{"formula": "Ag1 Ba1 Lu1 Se3", "sg": "Cmcm, #63", "xc": "r²SCAN", "volume per atom [Å³ per atom]": 26.5}
{"formula": "Cu2 Ga2 Y1 Zr1", "sg": "P-6m2, #187", "xc": "SOGGA11", "volume per atom [Å³ per atom]": 19.1}
{"formula": "Bi1 S6 Sb2 Sc1", "sg": "R3m, #160", "xc": "DFT-LDA", "volume per atom [Å³ per atom]": 22.5}
{"formula": "B1 Be2 F2 Fr1 O3", "sg": "R32, #155", "case": "biaxially strained by +2% in the (0001) plane", "xc": "GGA-PBEsol", "volume per atom [Å³ per atom]": 14.2}
{"formula": "F6 Mn1 Pt1", "sg": "R-3, #148", "xc": "HSE", "volume per atom [Å³ per atom]": 14.3, "measured": "volume 13.30 Å³/atom (diffraction)"}
{"formula": "In1 N2 Sc1", "sg": "R-3m, #166", "case": "biaxially strained by +2.4% in the (0001) plane", "xc": "r²SCAN", "volume per atom [Å³ per atom]": 12.5}
{"formula": "Ag2 Cd1 S4 Zr1", "sg": "I-4, #82", "xc": "r²SCAN", "volume per atom [Å³ per atom]": 24.7}
{"formula": "Ag2 Ga1 Lu1 S4", "sg": "I-4, #82", "xc": "r²SCAN", "volume per atom [Å³ per atom]": 23.6}
{"formula": "Au1 La5 S8", "sg": "I-4, #82", "xc": "PET-OMat-S+D3(BJ) (machine-learned potential)", "volume per atom [Å³ per atom]": 22.8}
{"formula": "Al1 Pt1 Zr1", "sg": "P6_3/mmc, #194", "xc": "r²SCAN", "volume per atom [Å³ per atom]": 17.2}
{"formula": "AgInTe2", "sg": "I-42d", "case": "-1.6% biaxial strain in the (100) plane", "xc": "HSE", "volume per atom [Å³ per atom]": 33.8, "measured": "unstrained AgInTe2 (I-42d): volume 33.02 Å³/atom (diffraction)"}
{"formula": "Mg1 Se1", "sg": "P4_2/mnm, #136", "xc": "HSE", "volume per atom [Å³ per atom]": 27.4}
{"formula": "Pb3Ge2Si", "sg": "P3m1", "xc": "DFT-LDA", "volume per atom [Å³ per atom]": 28.7}
{"formula": "Ag1 Pd1 Y2", "sg": "P4/mmm, #123", "xc": "GGA-PBEsol", "volume per atom [Å³ per atom]": 21.9}
{"formula": "Ag", "case": "biaxially strained by +1.5% in the (110) plane", "xc": "PET-OMAD-S (machine-learned potential)", "volume per atom [Å³ per atom]": 16.9, "measured": "unstrained Ag (Fm-3m): volume 17.05 Å³/atom (293 K, diffraction)"}
{"formula": "InMnP", "sg": "P4/nmm", "xc": "MACE-MPA-0 (machine-learned potential)", "volume per atom [Å³ per atom]": 16.3}
{"formula": "Co1 Ir1 Mo1 W1", "sg": "Pmmm, #47", "xc": "GGA-PBEsol", "volume per atom [Å³ per atom]": 13.7}
{"formula": "rhombohedral Bi2Te3", "xc": "rVV10", "volume per atom [Å³ per atom]": 36.1, "measured": "volume 33.95 Å³/atom (diffraction)"}
{"formula": "Cu1 F1 Se1 Sr1", "sg": "P4/nmm, #129", "case": "ε_[110] = +1%, uniaxial", "xc": "PET-OMAD-S (machine-learned potential)", "volume per atom [Å³ per atom]": 17.6, "measured": "unstrained Cu1 F1 Se1 Sr1 (P4/nmm): volume 18.25 Å³/atom (diffraction)"}
{"formula": "Cd1 Se7 Y4", "sg": "Cm, #8", "xc": "GGA-PBEsol", "volume per atom [Å³ per atom]": 24.7}
{"formula": "Ge3 Mo1 Si1 W1", "sg": "Cm, #8", "xc": "r²SCAN", "volume per atom [Å³ per atom]": 14.6}
{"formula": "Ge1 Te4 Zn2", "sg": "I-42m, #121", "xc": "rev-vdW-DF2", "volume per atom [Å³ per atom]": 31.5}
{"formula": "Ca1 O6 Si1 Te1", "sg": "P-6c2, #188", "case": "ε_[0001] = +3%, uniaxial", "xc": "GGA-PBEsol", "volume per atom [Å³ per atom]": 12.2}
{"formula": "As1 B1 In3 Sb3", "sg": "R3m, #160", "xc": "GGA-PBEsol", "volume per atom [Å³ per atom]": 28.7}
{"formula": "Sc9Hf2Zr", "sg": "Immm", "case": "-1.5% uniaxial strain along [010]", "xc": "GGA-PBEsol", "volume per atom [Å³ per atom]": 22.6}
{"formula": "Al4 As1 P3", "sg": "P-4m2, #115", "case": "ε_[100] = -1.6%, uniaxial", "xc": "GGA-PBEsol", "volume per atom [Å³ per atom]": 20.9}
{"formula": "N4 Sc2 Zn1 Zr1", "sg": "I-4, #82", "xc": "vdW-DF3-opt1", "volume per atom [Å³ per atom]": 13.9}
{"formula": "Bi1 K1 Sr1", "sg": "P4/nmm, #129", "xc": "SG4", "volume per atom [Å³ per atom]": 45.1}
{"formula": "Ge4F4I3Br", "sg": "Cm", "xc": "r2SCAN+rVV10", "volume per atom [Å³ per atom]": 24.7}
{"formula": "Al2 Au3 Pd1 Zr2", "sg": "P3m1, #156", "xc": "HISS", "volume per atom [Å³ per atom]": 18.0}
{"formula": "Al2 Ga3 N4 P1", "sg": "Cm, #8", "case": "biaxially strained by -2% in the (010) plane", "xc": "HISS", "volume per atom [Å³ per atom]": 11.8}
{"formula": "Al1 In3 P3 Sb1", "sg": "Pm, #6", "case": "ε_[100] = -1.2%, uniaxial", "xc": "r²SCAN", "volume per atom [Å³ per atom]": 26.3}